* tetragonal ordered Mg0.5Zn0.5O [P-4m2], +1% (001) biaxial strain: LDA (remark: without LO-TO splitting) highest zone-center phonon 561 cm⁻¹
* vacancy-ordered double perovskite Cs2SnI6, uniaxially strained by +1% along [001]: PBEsol (remark: without LO-TO splitting) highest zone-center phonon 158 cm⁻¹
* trigonal Mg2TiO4 [P-3m1]: rigid-ion Morse (force field) (remark: without LO-TO splitting) highest zone-center phonon 832 cm⁻¹; vs experiment: Mg2TiO4 (alloy, Fd-3m): highest zone-centre phonon 728 cm⁻¹ (Raman spectroscopy)
* tetragonal AgAsO2 [P4mm], at p = 1.5 GPa: PET-OMAD-S (machine-learned potential) (remark: without LO-TO splitting) highest zone-center phonon 407 cm⁻¹
* hexagonal Zn2InAlO5 [P6_3/mmc], -1% (0001) biaxial strain: r2SCAN (remark: without LO-TO splitting) highest zone-center phonon 736 cm⁻¹
* rock-salt YBi [Fm-3m]: PBEsol (remark: without LO-TO splitting) highest zone-center phonon 149 cm⁻¹
* trigonal ordered Ga0.5Al0.5P [P3m1], at p = 8 GPa: PET-OMAD-S (machine-learned potential) (remark: without LO-TO splitting) highest zone-center phonon 483 cm⁻¹
* trigonal ordered Mg0.5Cd0.5S [P3m1]: PBE (remark: without LO-TO splitting) highest zone-center phonon 316 cm⁻¹